First-principles data

HSE12s predicts that RaAuTeF (P4/nmm) has a computed minimum direct band gap of 1.364 eV and a direction-averaged hole mass m_h (harmonic mean) of 0.395 m0.
r²SCAN gives ZrVAl2 (P4/mmm) an electrical resistivity at 300 K of 20.9 μΩ·cm.
GW (G0W0 from r²SCAN) predicts that Ba3Hf2O7 (I4/mmm) (+0.75% biaxial strain in the (100) plane) has a computed VBM–CBM gap of 5.02 eV.
HSE06+BSE gives ZnSnF6 (zinc hexafluorostannate) (R-3) (under biaxial strain of -3% in the (0001) plane) an electron–hole binding energy of the lowest direct excitonic state of 1.169 eV and a refractive index at λ = 589 nm from the Bethe–Salpeter equation of 1.568.
r²SCAN predicts that VPd2Pt (P4/mmm) (under biaxial strain of -0.8% in the (100) plane) has a lattice constant c of 3.892 Å, a volumetric mass density of 13.13 g/cm3, an average nearest-neighbor distance of 2.730 Å, a shortest V–X distance (X in the first shell) of 2.730 Å, a distance from V to its farthest first-shell neighbor of 2.753 Å and an out-of-plane strain ε_⊥ for the (100) orientation of 0.883 %.
r²SCAN gives InAl3P2As2 (R3m) (at a pressure of 4 GPa) a mean atomic volume of 21.9 Å3/atom.
GGA-PBEsol gives FePt2Hg (P4/mmm) a softest optical mode frequency at q = 0 (negative if unstable) of 61.85 1/cm.
vdW-DF2 predicts that MnC2N2SeS (Cm) (remark: not the ground state; doubtful) has a direction-averaged hole mass m_h (harmonic mean) of 3.834 m0.
HSE gives LaNbO4 (lanthanum orthoniobate) (I4_1/amd) a mean atomic volume of 16.4 Å3/atom. When LaNbO4 (C2/c) is measured, the volume is 13.95 Å³/atom (diffraction).
GGA-PBEsol gives tetragonal WO3 (P4/ncc) (-1.5% uniaxial strain along [110]) an energy relative to the unstrained structure of 2.145 meV atom⁻¹ and a stress along the uniaxial loading direction (positive for tension) of -3.516 GPa.
r²SCAN gives Ba3Ga4O9 (R-3m) (remark: doubtful) a direction-averaged hole mass m_h (harmonic mean) of 1.521 m0.
HSE06+D3(BJ) predicts that CuAlCOCl4 (P-1) (+0.5% uniaxial strain along [100]) (remark: doubtful: the cell may not be fully relaxed) has a computed VBM–CBM gap of 5.53 eV.